First-principles data

formula & symmetry & system & functional & remark & result & measured \\
\hline
monoclinic AlB3Sb4 & C2/m & - & rVV10 & - & density 5.278 g/cm³; mean distance to the nearest neighbour 2.106 Å; lattice constant a 12.90 Å; lattice constant b 7.849 Å; lattice constant c 6.793 Å; β of the conventional cell 90.49 ° & - \\
Zn3S2Te & P3m1 & - & DFT (PBEsol) & - & density 4.881 g/cm³; mean distance to the nearest neighbour 2.365 Å; lattice constant a 3.960 Å; lattice constant c 9.717 Å; mean distance from the Zn site to its 4 nearest neighbours 2.432 Å & - \\
cubic LiCrF3 & P213 & - & DFT (PBEsol) & - & density 3.484 g/cm³; mean distance to the nearest neighbour 1.971 Å; lattice constant a 6.046 Å; mean distance from the Cr site to its 6 nearest neighbours 2.077 Å & - \\
cubic AlCNi3 & Pm-3m & -0.75% biaxial strain in the (001) plane & DFT (PBE) & - & density 6.716 g/cm³; mean distance to the nearest neighbour 2.032 Å; shortest distance from Ni to its first shell of neighbours 1.873 Å; longest distance from Ni to its first shell of neighbours 1.896 Å; strain normal to the (001) plane 0.481 % & - \\
cubic yttrium phosphide & Fm-3m & - & DFT (PBEsol) & - & density 4.526 g/cm³; mean distance to the nearest neighbour 2.802 Å; lattice constant a 5.603 Å; mean distance from the P site to its 6 nearest neighbours 2.802 Å & density 4.32 g/cm³ (X-ray), a = 5.661 Å (NaCl type) \\
L11 NiCu & R-3m & - & DFT (PBEsol) & - & density 9.423 g/cm³; mean distance to the nearest neighbour 2.472 Å; lattice constant a 2.472 Å; lattice constant c 12.21 Å; shortest distance from Ni to another atom 2.472 Å & - \\
rhombohedral ordered Cd0.5Hg0.5Te & R3m & - & DFT (PBEsol) & - & density 6.855 g/cm³; mean distance to the nearest neighbour 2.815 Å; lattice constant a 4.603 Å; lattice constant c 22.50 Å; mean distance from the Te site to its 4 nearest neighbours 2.817 Å & - \\
rhombohedral ordered Sn0.5Si0.5Sb & R3m & - & PBE+D3(BJ) & - & density 4.714 g/cm³; mean distance to the nearest neighbour 2.658 Å; lattice constant a 4.134 Å; lattice constant c 27.86 Å; mean distance from the Sn site to its 3 nearest neighbours 2.856 Å & - \\
tetragonal LuTiGe & P4/nmm & - & DFT (PBEsol) & - & density 8.462 g/cm³; mean distance to the nearest neighbour 2.774 Å; lattice constant a 3.953 Å; lattice constant c 7.420 Å; mean distance from the Lu site to its 9 nearest neighbours 3.044 Å & a = 3.992, c = 7.446 Å (powder X-ray diffraction) \\
monoclinic AlGa2N3 & Cm & - & DFT (PBEsol) & - & density 5.213 g/cm³; mean distance to the nearest neighbour 1.912 Å; lattice constant a 5.458 Å; lattice constant b 9.455 Å; lattice constant c 5.458 Å; β of the conventional cell 109.5 ° & - \\
hexagonal diamond tin & - & - & DFT (PBEsol) & doubtful & density 5.660 g/cm³ & Sn (β (white, body-centred tetragonal), I41/amd): density 7.29 g/cm³ \\
NaNbO3 & Pm-3m & - & DFT-LDA & - & density 4.537 g/cm³; mean distance to the nearest neighbour 2.119 Å; lattice constant a 3.915 Å; mean distance from the Nb site to its 6 nearest neighbours 1.957 Å & a = 3.9 Å (E2_1 (perovskite type), listed as cubic, diffraction); NaNbO3 (orthorhombic, Pbcm): density 4.55 g/cm³ \\
tetragonal lithium iron arsenide & P4/nmm & - & DFT (PBE) & - & density 5.213 g/cm³; mean distance to the nearest neighbour 2.465 Å; lattice constant a 3.781 Å; lattice constant c 6.137 Å; mean distance from the Li site to its 9 nearest neighbours 2.761 Å & a = 3.791, c = 6.364 Å (tetragonal, 215 K) \\
orthorhombic Ge2BiGa3S8 & C222 & - & DFT (PBE) & - & density 4.677 g/cm³; mean distance to the nearest neighbour 2.482 Å; lattice constant a 7.553 Å; lattice constant b 10.16 Å; lattice constant c 7.586 Å; mean distance from the Ga site to its 6 nearest neighbours 2.554 Å & - \\
TaVN2 & P-3m1 & - & DFT (PBE) & - & density 10.91 g/cm³; mean distance to the nearest neighbour 2.135 Å; lattice constant a 2.858 Å; lattice constant c 5.593 Å; mean distance from the V site to its 6 nearest neighbours 2.106 Å & - \\
monoclinic ZrPtS4 & P2/m & - & PBE+D3(BJ) & - & density 5.829 g/cm³; mean distance to the nearest neighbour 2.449 Å; lattice constant a 5.625 Å; lattice constant b 3.608 Å; lattice constant c 5.825 Å; β of the conventional cell 92.92 ° & - \\